With r²SCAN, we obtain for K₂VCrF₈ in P2/c a magnetic moment per atom of 0.4 μ_B/atom.
With r²SCAN, we obtain for η-AuSn₄ in Ccce (ε_biax = +0.5% in the (001) plane) a unit-cell edge length a of 6.525 angstrom, a b lattice parameter of 12.10 angstrom, a c of 6.507 angstrom, a mass density of 8.687 g cm⁻³, a nearest-neighbor distance averaged over all atoms of 2.896 angstrom and a shortest Sn–X distance (X in the first shell) of 2.896 angstrom. Experiment gives AuSn4 (Ccce) a = 6.516 Å (298 K, Bond X-ray diffractometry, on the paper's own axes). Experiment gives unstrained AuSn4 (η, PtSn4 type, Aea2) a density of 9.2 g/cm³.
Calculations on wurtzite AlP in P63mc with GW (G0W0@PBE) yield a calculated minimum direct band gap of 3.366 eV. Experimentally, AlP (zincblende, F-43m) has a smallest direct gap of 3.63 eV (at zone centre, extrapolated to 0 K).
With SevenNet-0 (machine-learned potential), we obtain for LiNbO2S in Cc a lowest zone-center optical phonon frequency (negative if imaginary) of 40.82 1/cm.
With r²SCAN, we obtain for β-silicon nitride (under an applied pressure of 10 GPa) a V/N of 10 Å³ per atom. Experimentally, Si3N4 (P63/m) at ambient pressure has a volume of 10.40 Å³/atom (295 K, diffraction).
Calculations on ZrCl₄ (zirconium tetrachloride) in P2/c with PBE+D3(BJ) yield a V/N of 28 Å³ per atom. When ZrCl4 (P2/c) is measured, the volume is 27.82 Å³/atom (diffraction).
Calculations on PtCuAl₂ in P2/m with PBEsol yield an average nearest-neighbor distance at the 12-coordinate Pt site of 2.706 angstrom.
With LDA, we obtain for GaVS₂Se₂ in Pm (+2.4% shear, axes [001] and [010]) a magnetic moment per atom of 0.0 μ_B/atom.
With PET-OMat-S (machine-learned potential), we obtain for AlCoPtNi in Pmmm a shear modulus (VRH average) of 73.75 GPa, a Young's modulus (Voigt–Reuss–Hill average) of 194.6 GPa, a Poisson's ratio from the Hill-averaged bulk and shear moduli of 0.319, a longitudinal wave velocity of the polycrystalline aggregate of 4.993 km s⁻¹, a speed of sound (shear waves, polycrystal) of 2.572 km s⁻¹ and a Debye temperature derived from elastic moduli of 368.0 K.
Calculations on alpha-copper indium diselenide (ε_biax = -0.75% in the (001) plane) with r²SCAN yield a V/N of 24 Å³ per atom. Experimentally, unstrained CuInSe2 (I-42d) has a volume of 24.26 Å³/atom (diffraction).
With r²SCAN, we obtain for Y₂HfGeO₇ in Cm (under an applied pressure of 10 GPa) a maximum first-shell Ge–neighbour separation r_max of 1.918 angstrom and a relative volume change of -6.719 %.
Calculations on GeTe (germanium telluride) in P6₃/mmc with PET-OMat-S (machine-learned potential) yield a ΔHf of 0.0 eV atom⁻¹. In experiments on GeTe (R3m), the formation enthalpy is -0.16912 eV/atom (298 K).
Calculations on ScInAl₂N₄ in P3m1 ((112̄0)-plane biaxial strain: -2.25%, cell clamped out of plane) with rSCAN yield a calculated minimum direct band gap of 2.268 eV.
With r²SCAN, we obtain for PbSi4Ge5 in I-4m2 (-1% biaxial strain in the (001) plane) a ΔE vs. the undeformed cell of 2.046 meV/atom and an average in-plane normal stress (+ tensile, − compressive) of -1.444 GPa.
With PBEsol, we obtain for Cr₅FeSe₃Te₃ in P3m1 (ε_biax = -1% in the (0001) plane) a magnetic moment per atom of 1.5 μ_B/atom.
Calculations on BaSrZr₂O₆ in P4/mmm (ε_biax = -1% in the (001) plane) with r²SCAN yield a calculated bandgap energy of 3.8 eV.
With MACE-MPA-0 (machine-learned potential), we obtain for W2NbAl9 in P-1 (remark: doubtful) a lowest zone-center optical phonon frequency (negative if imaginary) of 77.48 1/cm.
With PBE, we obtain for MgCuZn₂O₄ in P4̄2m a DOS at EF of 0.781 states/eV per atom, a degree of spin polarisation around EF of -100 % and a largest single-site spin moment (m_max) of 0.567 μB.
Calculations on SrCaTiZrO6 in F-43m with r²SCAN (remark: doubtful) yield a mh* (harmonic average over directions) of 1.235 m₀.
Calculations on MoReMnB₂ in Pnnm with PBE yield a largest single-site spin moment (m_max) of 1.900 μB.
With PET-OMat-S (machine-learned potential), we obtain for Ca₃Pb in Pm3̄m (ε_biax = -2% in the (110) plane) a V/N of 32 Å³ per atom.
Calculations on hexagonal PtSn with PBEsol+SOC yield a density of states within about 0.2 eV of the Fermi energy of 0.378 states/eV per atom and an avg. Fermi velocity vF of 9.522 10⁵ m/s.
Calculations on FeCo₃ in Pmm2 (ε_biax = -2% in the (010) plane) with optB86b-vdW yield a magnetic moment per atom of 1.8 μ_B/atom.
With HSE06, we obtain for YNbO₄ (yttrium niobate) in Cmmm a calculated bandgap energy of 3.7 eV. Experiment gives YNbO4 (C2/c) a band gap of 4.1 eV.